Formula  Space group  System  Method  Result  observed
Bi3 Sb1 Te6  P2₁/m, #11  -  r²SCAN+rVV10  static k value 60  -
CaIn2P2  P63/mmc  -  TASK  calculated direct–fundamental bandgap difference (TASK) 0.42 eV  -
LaBN2  P-1  -  r2SCAN meta-GGA  formation energy from the elements -1.6 eV/atom  -
dithallium tritelluride  C2/c, #15  -  HSE06 hybrid DFT  calculated bandgap 1.1 eV  band gap = 0.68 eV
C4 N6  Cmce, #64  -  HSE06 hybrid DFT  calculated bandgap 3.0 eV  -
Dy3NiSn3  Imm2  -  Meep, on r²SCAN  wire grid polariser extinction ratio (ER) at 193 nm 16.2 dB; optical transmittance of the wire grid at a wavelength of 193 nm 30 %  -
popovite (Cu₅O₂(AsO₄)₂)  -  -  Boltzmann equation in r²SCAN+U  off-diagonal share of the phonon thermal conductivity at room temperature in an r2SCAN+U BTE calculation 17.00 %; mean phonon Γ/ω at room temperature (r2SCAN+U BTE) 3.90 %  -
Se2 Te1  C2, #5  gap: HSE06, wavelength: 589, thickness: 500  HSE06 (with r²SCAN's spin-orbit coupling added)  bandgap calculated with spin–orbit coupling (SOC) 0.69 eV; calculated band gap indirectness with SOC (E_dir − E_g) 0.03 eV  -
nickel stannate(0001) surface  R3̄, #148  -  r²SCAN+U  IP 6.0 eV  -
C1 Ge1 V3  Cmcm, #63  -  r2SCAN meta-GGA  r2SCAN resistivity of a square wire of width 8 nm at room temperature, including any spin-orbit correction 36.8 micro-ohm cm; r2SCAN Drude scattering time τ of electrons at room temperature, including any SOC correction 9.9 fs; ρ_ph(77 K) from Ziman's formula (r2SCAN, with any SOC correction) 5.20 micro-ohm cm; unscreened free-carrier plasma energy (r2SCAN meta-GGA, any SOC correction included) 3.10 eV; temperature coefficient of the phonon-limited resistivity at room temperature 0.408 % per K; ρ_max/ρ_min over directions (r2SCAN, SOC-corrected where applicable) 2.77  -
erbium orthoborate(311̄) surface  C2/c, #15  -  r2SCAN meta-GGA  surface energy γ 1.0 J/m²  -
Cu3Au-type TiZn₃  -  -  r2SCAN meta-GGA  ratio of the two largest principal plasma energies (smaller/larger) 1; total solar absorptance of a smooth, flat surface 44 %; visible light transmission (VLT) at 10 nm film thickness 40 %; −Re(ε)/Im(ε) at a wavelength of 633 nm 0.36; reflectivity R(λ = 633 nm) 54 %; absolute reflectance anisotropy between polarizations at 633 nm 0 points  -
terbium monotelluride  Fm3̄m, #225  -  r²SCAN+rVV10  V/N 29 Å³ per atom  volume = 28.51 Å³/atom (diffraction)
digallium pentatelluride  I4/m, #87  -  HSEsol, of the electrons alone, at long wavelengths  double refraction 0.647; index of refraction 3.571  -
Zr2InC MAX phase  P63/mmc  -  r2SCAN meta-GGA  intraband plasma energy at the r2SCAN level 3.84 eV; ρ(300 K) for 8 nm × 8 nm wire from r2SCAN 22.0 micro-ohm cm; phonon-limited resistivity at 77 K from the Ziman formula (r2SCAN) 2.12 micro-ohm cm; electron transport lifetime τ_tr at room temperature (Drude model, r2SCAN) 21.3 fs; phonon-limited (1/ρ)(dρ/dT) at room temperature from r2SCAN 0.392 % per K; r2SCAN electrical resistivity anisotropy ratio (max/min) 5.57  -
imiterite Ag₂HgS₂  -  -  r²SCAN+rVV10  theoretical density 7.88 g cm⁻³; E_compound − E_competing phases -4 meV/atom; cohesive energy of the solid 2.81 eV/atom  density = 7.85 g/cm³ (imiterite)